{"compound": "L10 FePt", "space_group": "P4/mmm", "method": "GGA-PBE", "net spin moment [μ_B/atom]": 1.6, "observed": "net moment = 1.7 μB/atom"}
{"compound": "GdPt3", "space_group": "Pm-3m", "method": "r²SCAN", "net spin moment [μ_B/atom]": 1.8}
{"compound": "MnV2RuO6", "space_group": "R3", "method": "DFT-LDA", "net spin moment [μ_B/atom]": 0.7}
{"compound": "FeCo7", "space_group": "P4/mmm", "method": "vdW-DF-C09", "net spin moment [μ_B/atom]": 1.7}